Pb$_3$V$_4$O$_{13}$ (P3, No. 143)
functional: DFT-r2SCAN
mass per unit volume: 5.37 g/cm³
energy above the convex hull of competing phases: 48 meV per atom
E$_{coh}$: 5.40 eV atom⁻¹

SiTeSe (Cc)
functional: r²SCAN+rVV10
total magnetic moment per atom: 0.00 μB/atom

Rb2NiF6 (Fm-3m)
functional: r²SCAN+rVV10
cell volume per atom: 15.8 Å³ per atom
lab value: volume 16.83 Å³/atom (diffraction)

RbSb(BF$_4$)F$_3$ (P2$_1$3, No. 198)
functional: DFT-HSE06
calculated VBM–CBM gap: 7.48 eV

3R-AgScO$_2$, temperature: 300, grain: 20
functional: Boltzmann equation in r²SCAN
r2SCAN BTE lattice thermal conductivity at 300 K, averaged over x, y and z: 23.89 W/m·K
minimum principal component of κ$_{ph}$(300 K) from the BTE at the r²SCAN level: 21.41 W/m·K
max/min LTC anisotropy at 300 K (DFT-r2SCAN + BTE): 1.35
r2SCAN BTE mode-averaged phonon linewidth normalized by frequency at 300 K: 3.4 %
off-diagonal share of the lattice thermal conductivity at 300 K from r2SCAN Boltzmann transport: 1 %
r2SCAN lattice thermal conductivity at 300 K for a grain size of 20 nm: 8.6 W/m·K

CsVO$_3$ (Pbcm, No. 57)
functional: DFT-r2SCAN
optical permittivity ε$_{opt}$: 3.08
lowest optic-mode frequency ω$_{opt}$,min: 35 cm-1
maximum principal refractive index n$_{max}$: 1.80
maximum principal value of the vanadium Born effective charge tensor: 4.50 e

Cs$_2$TlScCl$_6$ (Fm-3m, No. 225)
functional: DFT-HSE06
calculated VBM–CBM gap: 4.66 eV

ThTe$_2$ (P4/nmm, No. 129)
functional: r²SCAN+rVV10
mass per unit volume: 8.35 g/cm³
energy above the convex hull of competing phases: 118 meV per atom
E$_{coh}$: 5.09 eV atom⁻¹

Pb$_3$Po$_2$Se (P-3m1, No. 164), start: r²SCAN
functional: G0W0 from r²SCAN
minimum direct gap from r²SCAN-based G₀W₀: 0.77 eV
smallest vertical gap minus band gap by single-shot GW on r2SCAN orbitals: 0.02 eV

tetragonal YPO$_4$
functional: DFT-HSE06
cell volume per atom: 12.0 Å³ per atom
lab value: volume 11.87 Å³/atom (diffraction)

Th2GeN2Se2 (R-3m)
functional: DFT-r2SCAN
remark: without LO-TO splitting
top zone-centre optical mode: 510 cm-1

K$_2$Sn$_2$BiAs (Pmn2$_1$, No. 31)
functional: DFT-HSE06
calculated direct band gap: 0.56 eV
mass per unit volume: 4.71 g/cm³

Heusler ScPd$_2$Ga
functional: a learned potential, harmonic, on a structure that the potential relaxed and DFT didn't
minimum optical mode frequency at Γ from a machine-learning force field (MLFF, imaginary modes negative): 99 cm-1
maximum phonon frequency at Γ from a machine-learned interatomic potential (no NAC): 246 cm-1
lowest vibrational wavenumber among modes that double the unit cell (machine-learned force field, negative when imaginary): 37 cm-1
frequency of the most unstable phonon mode with a machine-learned interatomic potential (negative, or 0 if all modes are stable): -10 cm-1
maximum phonon frequency (machine-learning potential): 262 cm-1

NbO$_2$Br (Pnma, No. 62)
functional: r²SCAN+rVV10
electron effective mass m*: 0.74 m₀

NaSnBiAs2 (R3m)
functional: DFT-HSE06
calculated VBM–CBM gap: 0.00 eV

BaCuGe (P63/mmc)
functional: r²SCAN+rVV10
total magnetic moment per atom: 0.00 μB/atom

PmTaO4 (C2/c)
functional: DFT-r2SCAN
static dielectric constant κ: 19.5

Na$_2$Ca$_2$N (R-3m, No. 166)
functional: optB86b-vdW
E$_{form}$: -0.54 eV atom⁻¹

CsLiTeO$_3$ (R3m, No. 160)
functional: r²SCAN+rVV10
calculated VBM–CBM gap: 3.99 eV

SrI$_2$ (Pnma, No. 62)
functional: rev-vdW-DF2
cell volume per atom: 42.1 Å³ per atom
lab value: volume 42.38 Å³/atom (diffraction)

Na$_2$Hg$_3$PbBi$_4$ (P4/mmm, No. 123)
functional: r²SCAN, for the best-conducting or the mean polarisation
ħω_p of the lowest plasmon (most conductive polarisation or polarisation average): 11.22 eV

BAsO$_4$ (P-43n, No. 218)
functional: DFT-r2SCAN
mass per unit volume: 2.93 g/cm³
energy above the convex hull of competing phases: 26 meV per atom
E$_{coh}$: 5.20 eV atom⁻¹
lab value: BAsO4 (phase not stated): density 3.64 g/cm³ (tetragonal)

rutile RhO$_2$
functional: DFT-PBEsol
mass per unit volume: 7.30 g/cm³
N(E$_F$): 0.58 per eV per atom
lab value: density 7.2 g/cm³ (tetragonal, 298 K)

LaSbSiO$_6$ (P312, No. 149)
functional: DFT-r2SCAN
optical permittivity ε$_{opt}$: 3.58
lowest optical phonon frequency at Γ: 122 cm-1
highest zone-centre phonon wavenumber with the longitudinal-optical (LO) correction: 803 cm-1
mean polar phonon frequency: 165 cm-1